First-principles data

Formula, Symmetry, Case, Theory, Remark, Result, measured
Zr2BiSb, "R3m, no. 160", -, PET-MAD-S 1.6 (machine-learned potential), without LO-TO splitting, highest Γ-point phonon frequency 205 cm^-1, -
zinc diphosphide, "I4_122, no. 98", -, SOGGA, -, calculated minimum direct band gap 1.853 eV, ZnP2 (P43212): smallest direct gap 2.46 eV (at an unstated temperature)
M-yttrium tantalate, -, +1% uniaxial deformation along [100], r2SCAN meta-GGA, -, min. optical phonon freq. at Γ (imag. as negative) 109.6 cm^-1, -
Ga3PO7, "R3m, no. 160", lattice fixed to that of Al3PO7, HSE06 hybrid DFT, -, calculated bandgap energy 6.3 eV, -
ZnCd3Te3S, "Cm, no. 8", -, PET-MAD-S 1.6 (machine-learned potential), -, incompressibility 44 GPa, -
AsF3, Ama2, -, DFT-LDA, -, volume 14 Å3/atom, -
BeZn5Te6, P3m1, -, r2SCAN meta-GGA, without LO-TO splitting, highest Γ-point phonon frequency 459 cm^-1, -
Ti2AgH2, I4/mmm, -, RPA@r2SCAN, -, E_form -0.2 eV/atom, -